Calculated properties

[rev-vdW-DF2] magnetite (Fe3O4) (space group Fd-3m): spin moment of Fe = 3.36 μB [measured: ordered moment = 3.7 μB (powder, for Fe, 298 K, B (octahedral) site, room temperature uncertain)]
[r2SCAN0] KInTe2O6 (space group No. 62): formation energy = -1.46 eV per atom
[DFT-HSE06] 1T-ZrS2 (space group No. 164): lattice constant a = 3.677 Å, lattice constant c = 6.598 Å [measured: a = 3.69, c = 5.87 Å (CdI2 type)]
[DFT-PBE] Mn2SiO4 (space group No. 62): elastic constant C33 = 225 GPa, elastic constant C44 = 37.0 GPa, elastic constant C66 = 22.8 GPa
[DFT-PBE] beryllonite (BeNaPO4) (space group No. 14): static dielectric constant = 7.2
[DFT-PBEsol] D022 Pt3V (space group No. 139): volume = 14.4 Å³ per atom [measured: volume = 14.36 Å³/atom (diffraction)]
[HSEsol] PdGd (space group No. 63): volume = 22.3 Å³ per atom [measured: volume = 22.41 Å³/atom (diffraction)]
[BLYP] Ni2Sc (space group No. 227): net magnetic moment = 0.00 μB per atom
[r2SCAN+rVV10] ulexite (NaCaB5O6(OH)6·5H2O): volume = 8.2 Å³ per atom [measured: volume = 8.61 Å³/atom (diffraction)]
[BEEF-vdW] cubic Laves phase Rh2Ho: volume = 17.9 Å³ per atom [measured: volume = 17.06 Å³/atom (diffraction)]
[DFT-PBEsol] NiLaO2 (space group No. 123): elastic constant C33 = 255 GPa, elastic constant C44 = 51.1 GPa, elastic constant C66 = 82.1 GPa
[PBE0] pyrite-type RuO2: spin moment of Ru = 1.09 μB